First-principles data

Compound; Symmetry; Method; Computed band gap Eg [eV]; measured
PdTe2; Pa-3, cubic; HSE06; 0.00; PdTe2 (P-3m1): band gap = 0 eV (a metal, no gap)
Mg2CoCr3S8; R-3m; r²SCAN; 1.13; -
Mg2ScPaN4; P2/m; HSE06; 2.60; -
K4LiCe3S8; R-3m, rhombohedral; r2SCAN+rVV10; 0.00; -
MgPt2Cu; I4/mmm; r²SCAN; 0.00; -
Ba3Au4Sb4; C2/m; HSE06; 0.00; -
LaYS2; P4/mmm, tetragonal; r²SCAN; 0.00; -
FeH2P2O7; C2/c, monoclinic; r2SCAN+U; 3.64; -
Pd12Sn3As; P4/mmm, tetragonal; r²SCAN; 0.00; -
CmCoH4; Cmcm, orthorhombic; HSE06; 1.31; -
Cs2NiPu3O12; R-3m, rhombohedral; HSE06; 2.15; -
Cs2VF4; I4/mmm, tetragonal; HSE06; 3.66; -
K2B2Se7; C2/c; HSE06; 2.70; -
orthorhombic Cu2GeSe3; Imm2, orthorhombic; HSE06; 0.09; band gap = 0.78 eV
SnVSbO6; P-31c, trigonal; HSE06; 1.99; -
PbCrF4; I4/mcm; HSE06; 3.33; -
Ba4Pt; P2/m, monoclinic; r2SCAN+rVV10; 0.00; -
KScGeBr6; P-31c; HSE06; 3.83; -
K3Y2NpS6; C2/m; HSE06; 2.04; -
KLi2CeI6; R3; HSE06; 4.16; -
Ga4SiO8; C2/m, monoclinic; GW (G0W0@r2SCAN); 5.54; -
Sr3As2O; Pbam, orthorhombic; HSE06; 1.34; -
Tl2Ac2US6; C2/m, monoclinic; HSE06; 2.62; -
KLaTiO4; P4/nmm, tetragonal; HSE06; 4.12; band gap = 4.09 eV (powder)
CaVO2(PO4); P21/c, monoclinic; HSE06; 3.94; -
Cs2LiVCl6; P-3m1, trigonal; r2SCAN+U+rVV10; 1.68; -
C9H20Br4ClN; I-4, tetragonal; r2SCAN+rVV10; 3.06; -
PaRuAsH; P4/nmm, tetragonal; r²SCAN; 0.00; -
Na2SbO(OH)5; P-1, triclinic; HSE06; 5.27; -
MgZr2Au2; P4/mbm, tetragonal; r²SCAN; 0.00; -
SrPdGa3; I4mm, tetragonal; r²SCAN; 0.00; -
Sr3BiAs; P21/c; r2SCAN+rVV10; 0.71; -